DFT results

formula & symmetry & case & theory & result & expt. \\
\hline
Hf$_{2}$CAs & P6$_{3}$/mmc & - & WC & density of states within about 0.2 eV of the Fermi energy 0.501 states/eV per atom & - \\
AlRhRu$_{2}$ & P4/mmm & - & LDA & lowest zone-center optical phonon frequency (negative if imaginary) -85.52 cm⁻¹ & - \\
CoErC & P4$_{2}$/mmc & uniaxial [100] strain of +1.6% & HSE06 & calculated E$_{g}$ 0.00 eV & - \\
MnPtRuSn & F-43m & at 4 GPa & PBEsol & net spin moment 1.17 μB per atom & - \\
beta-Al2TiO5 & Cmcm & - & PBEsol & bulk modulus B$_{0}$ 194 GPa & - \\
Au3Cu4Si & P4/mmm & - & PET-OMat-S (machine-learned potential) & G$_{VRH}$ 22.39 GPa; E$_{Hill}$ 63.57 GPa; C$_{11}$ 171.5 GPa; C$_{12}$ 103.9 GPa; C$_{13}$ 125.0 GPa; C$_{33}$ 135.7 GPa & - \\
SnAl$_{2}$GaRhSc$_{3}$Ge & Imm2 & - & PET-MAD-S 1.6 (machine-learned potential) & formation energy from the elements -0.82 eV atom⁻¹ & - \\
Cr$_{3}$Nb$_{3}$C$_{2}$N$_{4}$ & P3m1 & - & TPSS & density of states within about 0.4 eV of the Fermi energy 0.500 states/eV per atom; spin polarisation of the electronic states near the Fermi level 31.76 %; maximum spin magnetic moment on a single atom 2.706 μB & - \\
SnInCu$_{2}$Ni$_{2}$ & P-6m2 & - & PBEsol & bulk modulus B$_{0}$ 143 GPa & - \\
Ga$_{2}$TeSe & P-3m1 & pressurized to 8 GPa & HSE06+D3 & volume change -16.72 % & - \\
V$_{3}$S$_{2}$Se$_{4}$ & P3m1 & - & rev-vdW-DF2 & cell volume per atom 19.5 Å3/atom & - \\
GaB2NP2 & P3m1 & - & PBEsol & cell volume per atom 11.7 Å3/atom & - \\
WTa$_{2}$SiC$_{4}$ & P3m1 & under biaxial strain of +1.5% in the (0001) plane & PET-MAD-S 1.6 (machine-learned potential) & strain energy 6.236 meV atom⁻¹; average in-plane normal stress (+ tensile, − compressive) 5.076 GPa & - \\
dicobalt boride & I4/mcm & pressurized to 5 GPa & PBEsol & cell volume per atom 8.2 Å3/atom & Co2B (I4/mcm) at ambient pressure: volume 8.85 Å³/atom (diffraction) \\
SnSiO$_{3}$ & Cmcm & - & MGGAC & calculated E$_{g}$ 0.76 eV & - \\
C13H6F3I2N & P212121 & at 2 GPa & rVV10 & effective mass of electrons 3.62 m_e & - \\